First-principles data

Formula  Space group  Method  Theoretical bandgap [eV]  observed
Cu1 S2 Sc1  P3m1  GW (G0W0@LDA)  1.89  band gap 1.8 eV (optical absorption)